With r²SCAN, we obtain for Li₂AgSb (F4̄3m) an electronic dielectric constant of 15.25. With r2SCAN+rVV10, we obtain for Cs₄SnSiP₄ (C2) a theoretical band gap Eg of 0.22 eV. Calculations on Rb₂Pb₂Si₄O₁₁ (C2) with r²SCAN yield an electronic dielectric constant of 2.79, a lowest optical phonon frequency at Γ of 40 1/cm and a wavenumber of the highest vibrational mode at the Brillouin zone center with TO–LO splitting of 1132 1/cm. With r²SCAN, we obtain for Hg₆(PF₆)Te₄F₃ (R3̄) a theoretical density of 5.71 g/cc, an E_compound − E_competing phases of -8 meV per atom and an E_coh per atom of 2.66 eV atom⁻¹. Calculations on KIr₂P₂ (I4/mmm) with r²SCAN yield an electrical resistivity due to phonon scattering at 300 K in the direction of highest conductivity, calculated with r²SCAN of 15.53 uOhm cm, a r2SCAN electrical resistivity anisotropy ratio (max/min) of 10.22, a phonon-limited resistivity at 77 K from the Ziman formula (r2SCAN) of 3.09 uOhm cm, a phonon-limited temperature coefficient of resistivity α (r2SCAN, 300 K) of 0.38 % per K, a τ_Drude (300 K, r2SCAN) of 17.6 fs and a ħω_p (r²SCAN) of 3.54 eV. Calculations on Ba2PtBi2 (Immm) with GGA-PBEsol yield a theoretical band gap Eg of 0.00 eV. Calculations on LuTiNbO₆ (P1) with HSE yield a theoretical band gap Eg of 4.49 eV. Calculations on BaSi₂ (barium disilicide) (P4₃32) with r²SCAN yield a ΔEf of -0.43 eV atom⁻¹. When BaSi2 (Pnma) is measured, the formation enthalpy is -140 kJ/mol (powder, Knudsen effusion vapour pressures). Calculations on half-Heusler LuPtSb with r2SCAN+rVV10 yield a hole effective mass in the heaviest direction of 0.21 m₀, a separation ΔE between the top valence band and the next lower band at the hole band edge of 0.00 eV, a minimum energy separation to the next conduction band for states near the CBM of 1.38 eV, a smallest energy separation to the next band among states near the valence band maximum of 0.00 eV and a max(⟨me*⟩, ⟨mh*⟩) of 0.21 m₀. With GGA-PBEsol, we obtain for SrRh₂B₂ (I4/mmm) a ρ(300 K) of 22.7 uOhm cm. Calculations on CaMgPd₂ (Fm3̄m) with r2SCAN, for the best-conducting or the mean polarisation yield a ħω_p of the lowest plasmon (most conductive polarisation or polarisation average) of 10.95 eV. Calculations on CsHgScSe₃ (Pnma) with r2SCAN+rVV10 yield a ΔEf of -1.31 eV atom⁻¹. Calculations on Li₃Zn (R3̄m) with r²SCAN yield a magnetic moment of 0.00 μ_B/atom. With r2SCAN+rVV10, we obtain for ZnIr₂Se₄ (Fd3̄m) a lowest optical phonon frequency at Γ of 89 1/cm and a maximum vibrational wavenumber of 254 1/cm. Calculations on LuAlCO (P3m1) (element: Al) with PBEsol, harmonic yield a one-dimensional root mean square displacement of aluminum atoms at 298 K (PBEsol) of 0.061 Å. Calculations on GaO (gallium monoxide) (Imm2) with r2SCAN+rVV10 with independent particles and HSE06's gap, where absorption reaches 1 per μm (remark: by direct transitions alone, 0.05 eV above the indirect gap) yield an absorption onset (α = 1 μm⁻¹) of 3.00 eV.